| Formula | Symmetry | Case | Method | Result | measured |
|---|---|---|---|---|---|
| GeSb2SeTe3 | R3m, #160 | sheet, 2 layers | rev-vdW-DF2 | mean NN distance 2.929 Å; thickness d from the bottommost to the topmost atom 24.47 Å; mean interlayer distance 13.66 Å | - |
| KFeS2 | C2/c, #15 | - | PBE0 | theoretical largest energy gap near the Fermi level 3.367 eV; theoretical electronic gap between occupied and empty levels 3.367 eV; largest atomic spin magnetic moment 3.539 μ_B | band gap = 0.35 eV, ordered moment = 2.43 μB (powder, for Fe, neutron diffraction) |